Simulation summary

SiSTe in R-3m, +1.5% biaxial strain in the (0001) plane by vdW-DF3-opt2 -> average volume per atom 22.9 A^3/atom
orthorhombic TaVSn in Imma, keeping the TaVGa lattice by HSE -> softest optical mode frequency at q = 0 (negative if unstable) 63.74 cm⁻¹
monoclinic CdZn$_{3}$Te$_{4}$ in Pm, keeping the MgZn$_{3}$Te$_{4}$ lattice by GGA-PBEsol -> softest optical mode frequency at q = 0 (negative if unstable) 30.04 cm⁻¹
tetragonal KZnHgGaSe$_{4}$ in I$\bar{4}$ by evGW0@PBEsol -> computed bandgap energy 1.12 eV
tetragonal Y$_{2}$MnZnC in P4/mmm by LDA -> near-Fermi-level density of states (DOS, window half-width ≈ 0.4 eV) 0.912 states/eV per atom, maximum local spin moment 0.000 Bohr magnetons
cubic NbCo$_{2}$Cu in Fm$\bar{3}$m, -1.5% biaxial strain parallel to (001) by GGA-PBEsol -> near-Fermi-level density of states (DOS, window half-width ≈ 0.2 eV) 0.373 states/eV per atom, average v$_{F}$ 3.583 10⁵ m/s, energy difference ΔE with respect to the unstrained lattice 0.120 meV/atom, ⟨σ$_{∥}$⟩ (tension positive) -0.063 GPa
Sb3O4Br in P4/mmm by MACE-MPA-0 (machine-learned potential) -> bulk modulus K 51 GPa
tetragonal CsLiTe in P4/nmm by optB88-vdW -> reciprocal of the direction-averaged inverse hole effective mass 0.730 m_0
ZrNbMo2N4 in Pmm2 by GGA-PBEsol -> Debye temperature derived from elastic moduli 708.8 K
orthorhombic magnesium orthovanadate in Cmce, +0.5% biaxial strain parallel to (001) by PET-MAD-S 1.6+D3(BJ) (machine-learned potential) -> average volume per atom 11.0 A^3/atom
rhombohedral PbSnS$_{2}$ in R$\bar{3}$m by MS1 -> average volume per atom 25.7 A^3/atom
tetragonal AgCdSbO$_{4}$ in I$\bar{4}$ by r²SCAN -> computed lowest direct bandgap 0.720 eV
orthorhombic Hg$_{3}$ZnS$_{2}$Te$_{2}$ in Pmm2, +2.4% biaxial strain parallel to (001) by HSE -> computed lowest direct bandgap 0.303 eV
BaLuO2Cl in P4mm by r²SCAN (remark: doubtful) -> reciprocal of the direction-averaged inverse hole effective mass 1.857 m_0
monoclinic ScGaAl$_{2}$N$_{4}$ in P2/m by mBJ -> reciprocal of the direction-averaged inverse hole effective mass 0.659 m_0
rhombohedral magnesium telluride in R3m, at p = 0.5 GPa by r²SCAN -> average volume per atom 33.3 A^3/atom [measured: MgTe (P63mc) at ambient pressure: volume 33.00 Å³/atom (diffraction)]
SrLaAuIn in F-43m by r²SCAN -> cell parameter a 7.794 Å, mass per unit volume 7.553 g/cm³, average nearest-neighbor distance 3.375 Å
monoclinic AuInTe$_{4}$ in C2/m by GGA-PBEsol -> softest optical mode frequency at q = 0 (negative if unstable) -41.34 cm⁻¹
monoclinic Cd$_{2}$AgInS$_{4}$ in Cm by GGA-PBEsol (remark: doubtful: the gap is so narrow that the bands may be crossed or inverted) -> computed bandgap energy 0.13 eV
monoclinic MoOBr$_{2}$I$_{2}$ in C2/m, -0.75% biaxial strain parallel to (001) by rVV10 (remark: without LO-TO splitting) -> highest optical phonon frequency at Γ 488 cm⁻¹
trigonal InBAl$_{6}$N$_{8}$ in P3m1 by GGA-PBEsol (remark: doubtful) -> ε$_{s}$ 12.6
monoclinic Sc$_{2}$MoAl$_{2}$Ga in C2/m, [010]–[100] shear strain: +5.4% by AM05 -> near-Fermi-level density of states (DOS, window half-width ≈ 0.2 eV) 0.776 states/eV per atom
tetragonal MgCeSn in I4/mmm, +3% biaxial strain parallel to (100) by GGA-PBEsol -> average volume per atom 27.2 A^3/atom
TiNiGe in Pnma by r²SCAN -> average volume per atom 13.7 A^3/atom
orthorhombic CsPS$_{3}$ in Immm by GGA-PBEsol -> arithmetic mean of the Voigt and Reuss shear moduli 4.78 GPa, isotropic Young's modulus in the Voigt–Reuss–Hill (VRH) scheme 12.15 GPa, ν (Hill average) 0.270, longitudinal sound speed in the polycrystalline material 2.290 km s⁻¹, S-wave velocity of the polycrystalline material 1.286 km s⁻¹
orthorhombic Nb$_{5}$Ni in Cmmm by GGA-PBEsol -> average volume per atom 16.3 A^3/atom [measured: Nb5Ni (Fd-3m): volume 16.44 Å³/atom (diffraction)]
rhombohedral Pb$_{4}$SnSe$_{2}$Te$_{3}$ in R3m, -4.5% biaxial strain parallel to (0001) by HSEsol+SOC -> average volume per atom 29.2 A^3/atom
10H-ZnS in P63mc, -1.5% biaxial strain in the (11-20) plane by r²SCAN -> softest optical mode frequency at q = 0 (negative if unstable) 27.19 cm⁻¹, average electronic part of the relative permittivity 5.430, long-wavelength refractive index n$_{∞}$ averaged over polarisation directions 2.330 [measured: unstrained ZnS (phase not stated): electronic permittivity 5.2, refractive index 2.3 (visible spectrum)]
orthorhombic BaAg$_{2}$SnS$_{4}$ in I222 by GW (G0W0@HSE06) -> computed bandgap energy 1.80 eV [measured: band gap 1.88 eV (orthorhombic, single crystal)]
monoclinic VMoGe$_{4}$ in C2/m by r2SCAN+SOC -> near-Fermi-level density of states (DOS, window half-width ≈ 0.2 eV) 0.382 states/eV per atom
tetragonal LaGa$_{2}$Sb in P4/mmm by rev-vdW-DF2 (remark: doubtful) -> average v$_{F}$ 5.686 10⁵ m/s
Al2AsSb in P3m1 by mBJ -> electron band mass 0.16 m_0